First-principles data

Compound & Symmetry & System & Functional & Remark & Result & experiment \\
\hline
Ta$_{2}$NbN$_{3}$ & R32 & (0001) biaxial strain, ε = +1.2% & MACE-MPA-0 (machine-learned potential) & - & volume 11.1 Å^3/atom & - \\
TiWMoAl & F$\bar{4}$3m & - & r2SCAN & - & lowest zone-centre optic mode frequency (negative when imaginary) 132.6 cm⁻¹ & - \\
Al2Mo & P4/mmm & - & LDA & - & volume 18.3 Å^3/atom & - \\
LuBi$_{2}$O$_{4}$Cl & P4/mmm & - & PET-OMat-S+D3(BJ) (machine-learned potential) & - & volume 16.2 Å^3/atom & volume = 16.18 Å³/atom (diffraction) \\
HfTaCN & P4/mmm & - & MACE-MPA-0 (machine-learned potential) & - & volume 11.5 Å^3/atom & - \\
rutile-type IrO$_{2}$ & - & - & PBEsol & - & average DOS within approximately ±0.2 eV of the Fermi level 0.468 states/eV per atom; orientationally averaged unscreened plasma frequency 3.955 eV; ω$_{p}$ (basal plane) 4.268 eV; c-axis Drude plasma frequency 3.240 eV; direction-averaged resistivity scaling figure of merit (ρ$_{0λ}$) 11.82 10⁻¹⁶ Ω m²; basal-plane ρλ 10.58 10⁻¹⁶ Ω m² & - \\
Pt2CuAl & P4/mmm & - & PBEsol & - & compression modulus 222 GPa & - \\
hexagonal NbB$_{2}$ & - & biaxially strained by +2% in the (11$\bar{2}$0) plane, cell otherwise fixed & r2SCAN & without LO-TO splitting & highest optical phonon frequency at Γ 775 cm⁻¹ & - \\
Ti$_{3}$InN$_{4}$ & Pm$\bar{3}$m & - & r2SCAN & - & average DOS within approximately ±0.4 eV of the Fermi level 0.453 states/eV per atom; ΔE$_{mix}$ vs. Fm$\bar{3}$m TiN and Fm$\bar{3}$m InN 244.8 meV atom⁻¹ & - \\
Ti$_{3}$InGe & Pm$\bar{3}$m & - & PET-OMAD-S (machine-learned potential) & - & volume 20.4 Å^3/atom & - \\
YScGa2N4 & P4mm & on the lattice of YScIn2N4 & r2SCAN & - & computed bandgap energy 0.53 eV & - \\
BGaP$_{2}$ & P$\bar{4}$m2 & - & PET-OMat-S (machine-learned potential) & without LO-TO splitting & highest optical phonon frequency at Γ 662 cm⁻¹ & - \\